Computed values

Task: estimate the DFT (r2SCAN) result for EuFe<sub>2</sub>As<sub>2</sub> in I4/mmm, tetragonal.
Answer: maximum atom-resolved spin moment 6.462 μB
Experiment gives it an ordered moment of 6.8 μB (for Eu, in the orthorhombic phase that it takes on cooling).

Task: estimate the DFT (PBE) result for Li2MnV3O8 in R3m (at 2 GPa, started as R3m).
Answer: maximum atom-resolved spin moment 3.620 μB

Q: What does PBE+U give for LuGdNi<sub>8</sub>B<sub>2</sub> in P6/mmm, hexagonal?
A: The maximum atom-resolved spin moment is 6.900 μB.

Q: What does DFT (PBE) give for Ba<sub>3</sub>Fe<sub>3</sub>In<sub>2</sub> in P6<sub>3</sub>/mmc, hexagonal?
A: The maximum atom-resolved spin moment is 2.360 μB.

Task: estimate the hybrid DFT (HSE06) result for spinel HgCr<sub>2</sub>S<sub>4</sub> (-3% [110] uniaxial strain).
Answer: maximum atom-resolved spin moment 3.044 μB
In the lab, unstrained HgCr2S4 (Fd-3m) shows an ordered moment of 2.71 μB (for Cr, 4.2 K).

Task: estimate the DFT-LDA result for NiO in R-3m, rhombohedral (-1.5% [11-20] uniaxial strain).
Answer: maximum atom-resolved spin moment 1.172 μB
When unstrained NiO (NaCl type, rhombohedrally distorted, R-3m) is measured, the ordered moment is 1.8 μB (for Ni).

Task: estimate the DFT (PBEsol) result for a 2D sheet of NiBr<sub>2</sub>.
Answer: maximum atom-resolved spin moment 1.334 μB

Q: What does DFT (PBE) give for BaMn<sub>2</sub>Al<sub>9</sub> in C2/c, monoclinic?
A: The maximum atom-resolved spin moment is 2.310 μB.

Q: What does DFT (PBEsol) give for Li<sub>2</sub>MnF<sub>5</sub> in C2/c, monoclinic (remark: not the ground state)?
A: The maximum atom-resolved spin moment is 3.153 μB.

Q: What does DFT (PBE) give for CdFe<sub>2</sub>O<sub>4</sub> in I4<sub>1</sub>/amd, tetragonal?
A: The maximum atom-resolved spin moment is 3.734 μB.

Task: estimate the DFT (r2SCAN) result for CrTiCN in Pm, monoclinic.
Answer: maximum atom-resolved spin moment 2.456 μB

Q: What does RPBE give for LiFePO<sub>4</sub> in Pnma, orthorhombic (remark: not the ground state)?
A: The maximum atom-resolved spin moment is 3.493 μB.
Experiment gives it an ordered moment of 3.93 μB (olivine, single crystal, for Fe, 10 K, single-crystal neutron diffraction).